First-principles data

With DFT-PBE, we obtain for monoclinic Ta3VO10 [Pm, no. 6] (+1% (001) biaxial strain) (remark: doubtful) a mean electron mass of 3.34 m_e.
Calculations on rhombohedral GaAlP2 [R3m, no. 160] (-1.2% (0001) biaxial strain) with DFT-PBEsol yield a volume of 19.9 Å³/atom.
Calculations on rhombohedral MgZnSe2 [R3m, no. 160] with MACE-MPA-0+D3(BJ) (machine-learned potential) yield an energy of formation of -0.95 eV/atom.
Calculations on rhombohedral Bi2Sb2S3Se3 [R3m, no. 160] (at 1 gigapascals) with PET-OMat-S+D3(BJ) (machine-learned potential) yield a volume of 25.4 Å³/atom.
With PET-MAD-S 1.6 (machine-learned potential), we obtain for tetragonal La2Ag4MgCd [P4/mmm, no. 123] a lowest optical phonon at the zone centre (negative if imaginary) of -25.48 cm⁻¹.
With GW (G0W0@PBE), we obtain for trigonal GaAl2Sb3 [P3m1, no. 156] a computed smallest direct gap of 1.057 eV.
Calculations on AlWMo [Imm2] (at 4 GPa) with SCAN yield a computed band gap of 0.00 eV.
In experiments on unstrained Ni3Se4 (C2/m), the volume is 16.79 Å³/atom (diffraction). With DFT-PBE, we obtain for wilkmanite (Ni3Se4) [C2/m] (+1.5% biaxial strain in the (010) plane) a volume of 17.1 Å³/atom.